Computed values

r2SCAN+rVV10 run on C₇H₁₀I₂N₂OSe [P1̄, No. 2] finished: cell volume per atom = 13 Å³ per atom; vs experimental value: volume = 13.38 Å³/atom (150 K, diffraction)